monoclinic TaLi5O5 (C2/m, monoclinic); r2SCAN meta-GGA; mean atomic volume: 9.7 A^3/atom
cubic InAuAg2 (Fm-3m, cubic); PET-OMat-S (machine-learned potential); mean atomic volume: 18.9 A^3/atom
NiCr2O4 (Fd-3m), +4.5% biaxial strain in the (001) plane; rigid-ion Morse (force field); mean atomic volume: 10.8 A^3/atom; vs observed: unstrained NiCr2O4 (Fd-3m): volume = 10.24 Å³/atom (302 K, diffraction)
phenacite-type germanium(IV) nitride, started as P63; DFT-LDA; mean atomic volume: 11.9 A^3/atom
rhombohedral ordered Sn1.5Ge1.5As4 (R-3m, rhombohedral), at 0.5 GPa; CHGNet 0.3.0 (machine-learned potential); mean atomic volume: 25.6 A^3/atom
tetragonal lead zirconate titanate 50/50 (P4mm, tetragonal); PBEsol+U; mean atomic volume: 13.4 A^3/atom
Sn2S2SeTe (P3m1), -2% biaxial strain in the (0001) plane; DFT-LDA; mean atomic volume: 24.3 A^3/atom
NaNbO3 (R3c), -0.75% uniaxial strain along [0001]; SevenNet-0 (machine-learned potential); mean atomic volume: 12.5 A^3/atom; vs observed: unstrained NaNbO3 (R3c): volume = 11.93 Å³/atom (84 K, diffraction)
orthorhombic WVN2 (Imm2, orthorhombic), -1% biaxial strain in the (010) plane; PET-OMAD-S (machine-learned potential); mean atomic volume: 9.1 A^3/atom
Pb2Bi2Se5 (P-3m1); r²SCAN+rVV10; mean atomic volume: 29.1 A^3/atom
monoclinic AgKH2O2 (Pm, monoclinic); PBE+D3(BJ) (remark: doubtful: it relaxed to a cell whose proportions differ from the given one's by over 8%); mean atomic volume: 13.5 A^3/atom
tetragonal protactinium(IV) chloride (I41/amd, tetragonal); r2SCAN meta-GGA; mean atomic volume: 27.0 A^3/atom; vs observed: volume = 26.25 Å³/atom (diffraction)
alpha-caesium chloride; DFT (PBEsol); mean atomic volume: 33.5 A^3/atom; vs observed: volume = 35.04 Å³/atom (diffraction)
rhombohedral InCo4Fe2Si (R-3m, rhombohedral), +1% biaxial strain in the (0001) plane; DFT (PBE); mean atomic volume: 12.4 A^3/atom
orthorhombic ordered W0.5Mo0.5N (Pmm2, orthorhombic), +0.5% biaxial strain in the (010) plane; DFT-LDA; mean atomic volume: 9.9 A^3/atom
trigonal ordered Cd0.5Hg0.5S (P3m1, trigonal), P3m1 order with 50% unlike pairs; DFT (PBEsol); mean atomic volume: 25.1 A^3/atom